MgRuIrAl [F-43m]
functional: DFT-r2SCAN
electron-phonon coupling constant λ: 0.440
electronic MFP λe (T = 300 K): 6.907 nm

LuNi4Al [F-43m]
functional: DFT-r2SCAN
electron-phonon coupling constant λ: 0.337
electronic MFP λe (T = 300 K): 4.188 nm

PtCoO2 [R-3m], +4.5% shear strain between [1-100] and [11-20]
functional: DFT-r2SCAN
electron-phonon coupling constant λ: 0.075
electronic MFP λe (T = 300 K): 58.05 nm

La3YO [Pm-3m, no. 221], at the lattice parameters of La3InO
functional: DFT-PBEsol
electron-phonon coupling constant λ: 0.795
electronic MFP λe (T = 300 K): 5.165 nm

LaCo2B2 [Fddd, no. 70], at the lattice parameters of YCo2B2
functional: DFT-r2SCAN
electron-phonon coupling constant λ: 0.359
electronic MFP λe (T = 300 K): 5.906 nm

Heusler MgNi2In
functional: DFT-r2SCAN
remark: doubtful: two programs disagree under PBEsol
electron-phonon coupling constant λ: 0.254

WMoRh2 [Pmm2]
functional: DFT-r2SCAN
electron-phonon coupling constant λ: 0.569
electronic MFP λe (T = 300 K): 6.008 nm

Sc6Sn2C [Fm-3m, no. 225], at the lattice parameters of Sc6Sn2O
functional: DFT-r2SCAN
electron-phonon coupling constant λ: 0.395
electronic MFP λe (T = 300 K): 3.198 nm

copper ditelluride [Pnnm, no. 58]
functional: DFT-r2SCAN
electron-phonon coupling constant λ: 0.545
electronic MFP λe (T = 300 K): 4.907 nm
experiment: CuTe2 (Pa-3): electron–phonon coupling constant = 0.5 (by McMillan's formula, from Tc and the Debye temperature)

ZrMoGe4 [Cmmm, no. 65]
functional: DFT-PBEsol
electron-phonon coupling constant λ: 0.399
electronic MFP λe (T = 300 K): 7.573 nm

WMoIrRu [Pmmm, no. 47]
functional: DFT-r2SCAN
electron-phonon coupling constant λ: 0.599
electronic MFP λe (T = 300 K): 6.546 nm

TiW [P21/m, no. 11]
functional: DFT-r2SCAN
electron-phonon coupling constant λ: 0.610
electronic MFP λe (T = 300 K): 3.730 nm

Co2HfSi2 [I4/mmm, no. 139], +1.5% (100) biaxial strain
functional: DFT-PBEsol
electron-phonon coupling constant λ: 0.222
electronic MFP λe (T = 300 K): 10.03 nm

TaRu [Pnma, no. 62]
functional: DFT-r2SCAN
electron-phonon coupling constant λ: 1.003
electronic MFP λe (T = 300 K): 2.295 nm

SrCuIn [C2/m, no. 12], at the lattice parameters of SrAgIn
functional: DFT-PBEsol
electron-phonon coupling constant λ: 0.481
electronic MFP λe (T = 300 K): 5.477 nm

Y2IrRh [Fm-3m, no. 225]
functional: DFT-PBEsol
electron-phonon coupling constant λ: 0.084
electronic MFP λe (T = 300 K): 33.59 nm

NbTa2Mo3 [Amm2, no. 38], at the lattice parameters of NbW2Mo3
functional: DFT-PBEsol
electron-phonon coupling constant λ: 0.286
electronic MFP λe (T = 300 K): 14.48 nm

Ti2Si [Immm, no. 71]
functional: DFT-r2SCAN
electron-phonon coupling constant λ: 0.352
electronic MFP λe (T = 300 K): 5.056 nm

Al3Sn [Pm-3m]
functional: DFT-r2SCAN
electron-phonon coupling constant λ: 0.901
electronic MFP λe (T = 300 K): 8.740 nm

Mo2Ru3Cu2Rh [Amm2]
functional: DFT-r2SCAN
electron-phonon coupling constant λ: 0.482
electronic MFP λe (T = 300 K): 5.205 nm

Zr2MoCu [Fm-3m, no. 225]
functional: DFT-r2SCAN
electron-phonon coupling constant λ: 0.388
electronic MFP λe (T = 300 K): 5.617 nm

Ti3ZnAl2 [Cmmm, no. 65]
functional: DFT-r2SCAN
electron-phonon coupling constant λ: 0.390
electronic MFP λe (T = 300 K): 4.561 nm

HfGaAl [Imma, no. 74]
functional: DFT-r2SCAN
electron-phonon coupling constant λ: 0.108
electronic MFP λe (T = 300 K): 16.92 nm

BaCa2Mg [Fm-3m, no. 225]
functional: DFT-r2SCAN
remark: doubtful: two programs disagree under PBEsol
electron-phonon coupling constant λ: 0.217